First-principles data

| formula | space group | system | measured | functional | remark | result |
|---|---|---|---|---|---|---|
| LaFeS3 | Pm-3m, No. 221 | - | - | revPBE | - | net moment 0.57 μB/atom |
| HfMoSe2Te2 | P2/m | - | - | GGA-PBEsol | doubtful: it relaxed to a cell whose proportions differ from the given one's by over 8% | density of states within about 0.2 eV of the Fermi level 0.638 states/eV per atom |
| NiCo2Te4 | Fd-3m, No. 227 | - | - | r²SCAN | - | volume 21.0 Å³/atom |
| nitratine (NaNO3) | R-3c, No. 167 | +1.5% biaxial strain in the (11-20) plane | unstrained NaNO3 (R-3c): volume 12.48 Å³/atom (293 K, diffraction) | PET-OMAD-S (machine-learned potential) | - | volume 12.7 Å³/atom |
| KCaCO3F | P-6m2, No. 187 | +2% biaxial strain in the (0001) plane | - | PET-MAD-S 1.6 (machine-learned potential) | - | energy relative to the unstrained cell 4.465 meV/atom; mean in-plane stress, positive in tension 2.418 GPa |
| Si9Ge3N16 | P1, No. 1 | -0.5% biaxial strain in the (100) plane | - | GGA-PBE | - | longest distance from N to its first shell of neighbours 1.864 Å; strain normal to the (100) plane 0.292 % |
| TiNbVN3 | P3m1 | -0.8% biaxial strain in the (11-20) plane | - | CHGNet 0.3.0 (machine-learned potential) | - | volume 9.8 Å³/atom |
| CoNi2Si6 | Immm, No. 71 | - | - | GGA-PBEsol | - | energy of formation -0.52 eV/atom |